First-principles data

[PET-MAD-S 1.6 (machine-learned potential)] BaCaAu2Si2 (space group Pmm2): atomic volume = 24.8 A^3/atom
[MACE-MPA-0 (machine-learned potential)] ordered Mg0.5Zn0.5O (space group #8), (010) in-plane biaxial strain of -1%: E(ε) − E(0) = 1.317 meV/atom, ⟨σ∥⟩ (tension positive) = -1.697 GPa
[DFT-PBE] CoNaO2 (space group #59): largest atomic spin magnetic moment = 1.595 μ_B
[MACE-MPA-0 (machine-learned potential)] BiO3Ru (space group #161): isotropic shear modulus μ (Hill approximation) = 36.32 GPa, polycrystalline Young's modulus (Hill) = 99.23 GPa, c11 = 211.4 GPa, c12 = 155.1 GPa, c13 = 92.65 GPa, c33 = 116.0 GPa
[DFT-PBE] Ge3Si3N8 (space group Imm2), +1.5% biaxial strain in the (100) plane: atomic volume = 9.5 A^3/atom
[DFT-HSE06] hexagonal Na3Bi (space group P63/mmc): calculated minimum direct band gap = 0.256 eV; vs measured: Na3Bi (6-layer polytype, P63/mmc): band gap = 0.07 eV (film, 3 layers, 4.5 K, scanning tunnelling spectroscopy)
[DFT-r2SCAN] AuO2Tl (space group #99): D(E) averaged from about 0.2 eV below to about 0.2 eV above EF = 0.717 states/eV per atom, average vF = 3.703 10⁵ m/s
[PBE+D3] Se2Si (space group #5): atomic volume = 31.0 A^3/atom; vs measured: Se2Si (Ibam): volume = 28.28 Å³/atom (diffraction)
[DFT-r2SCAN] TaNbN2 (space group Pmma), -0.5% uniaxial strain along [010]: lattice constant a = 5.613 Å, lattice constant b = 2.947 Å, length of lattice vector c = 5.138 Å, ρ_calc = 11.80 g cm⁻³, mean NN distance = 2.207 Å, shortest Ta–neighbor distance in the first coordination shell = 2.206 Å
[PET-OMAD-S+D3(BJ) (machine-learned potential)] W2MoSi6 (space group C222), +0.5% biaxial strain in the (001) plane (remark: without LO-TO splitting): highest optical phonon frequency at Γ = 432 cm-1
[DFT-r2SCAN] HfMoN2 (space group #164), +0.75% uniaxial deformation along [1-100]: atomic volume = 10.9 A^3/atom
[PBE+D3(BJ)] CrS4V (space group #187), (0001) in-plane biaxial strain of -0.75%: magnetic moment = 0.10 Bohr magnetons per atom